Simulation summary

## Co2NiB (space group I-4), (110) surface, 11.8 Å film
HISS results
remark: doubtful: the cells may differ in a second way, such as a distortion that only some of them made, so their differences needn't come from the stated change
vacuum work function: 4.61 eV

## Mg2CdZn2Te5 (space group I-4m2)
PET-OMAD-S (machine-learned potential) results
formation enthalpy: -0.56 eV/atom

## 6H-zinc sulphide
HSE06 results
unit-cell edge length a: 3.836 Å
c: 18.81 Å
measured: a = 3.82, c = 18.72 Å (6H)

## Rh5Ga2Ge (space group Pbam), neutral Ga vacancy defect (Vac_Ga), 32-atom supercell
HSE06 results
electronic DOS in a window of about ±0.4 eV centered on the Fermi energy: 0.423 states/eV per atom

## LaBiO4 (space group I41/a)
HSE06 results
unit-cell edge length a: 5.521 Å
c: 11.72 Å
mass density: 7.655 g/cm3
average nearest-neighbor distance: 2.082 Å
average distance from Bi to its 4 nearest neighbors: 2.004 Å

## La3Cu(110) (space group P4/mmm), 7.7 Å thin film
optB88-vdW results
vacuum work function: 3.00 eV

## tricopper antimonide (space group R-3m)
MACE-MPA-0 (machine-learned potential) results
V/N: 14.9 Å^3/atom

## Nb7Mo (space group I4/mmm), Re replacing Mo (Re_Mo), 1/4 substitution
r2SCAN+SOC results
electronic DOS in a window of about ±0.4 eV centered on the Fermi energy: 1.196 states/eV per atom

## BaSr3S4 (space group P4/mmm), (110) surface, 15.2 Å film
r2SCAN results
surface energy: 0.40 J/m^2

## Cu6GaO8 (space group I4/mmm), Au replacing Cu (Au_Cu), 1/12 substitution
PBEsol results
electronic DOS in a window of about ±0.4 eV centered on the Fermi energy: 0.428 states/eV per atom

## WZnAl2(100) (space group I-4m2), 3.7 Å thin film
HSE06 results
calculated band gap: 0.00 eV

## MgCdZn2O4 (space group Cmmm), neutral antisite Mg on the Cd sublattice (Mg_Cd), 32-atom host supercell, chemical potentials taken from the elemental phases
HSE06 results
remark: doubtful: it includes the strain energy of another functional's geometry
E_f: -3.73 eV

## La2RhAl4Ge2 (space group C2/m), neutral La-on-Al antisite, 36-atom cell
r2SCAN results
average outward breathing displacement of the defect's nearest neighbours: 0.155 Å
largest atomic shift in the host crystal: 0.581 Å

## bismuth oxyselenide (space group I4/mmm)
r2SCAN results
unit-cell edge length a: 3.893 Å
c: 12.29 Å
measured: a = 3.88, c = 12.16 Å (tetragonal layered)

## La3SnO2 (space group I4/mmm), P replacing O (P_O), 1/10 substitution
MACE-MPA-0 (machine-learned potential) results
energy of substitution: 4.56 eV

## FrTlCl3, (110)-oriented film, thickness ~8 Å, I replacing the outermost Cl atoms
HSE06 results
calculated band gap: 1.28 eV

## Cs2PdTeO6 (space group P-3m1)
vdW-DF2 results
effective mass of electrons: 4.54 m_0

## Ba2MgAu6Si(11-20) (space group R-3m), 10.1 Å thin film
r2SCAN results
surface energy: 0.66 J/m^2

## La2AlSi (space group Pmc21)
HSE06 results
electronic DOS in a window of about ±0.4 eV centered on the Fermi energy: 0.710 states/eV per atom

## RhPt2B (space group Pmmn), (100) surface, 6.9 Å film
SevenNet-l3i5 (machine-learned potential) results
surface energy: 1.78 J/m^2

## GeSb2Te4 (space group R3m), Mg substituting for Ge, 1 in 4
LDA results
calculated E_LUMO − E_HOMO: 0.176 eV

## FePt2Sn4 (space group P-1), Ni replacing Fe (Ni_Fe), 1/4 substitution
HSE06 results
energy of substitution: -0.37 eV

## SrMg2CrN4(110) (space group Pmn21), 8.8 Å thin film
HSE06 results
calculated lowest direct band-gap energy E_dir: 2.369 eV

## IrNiSi (space group P4/nmm)
TM results
V/N: 12.2 Å^3/atom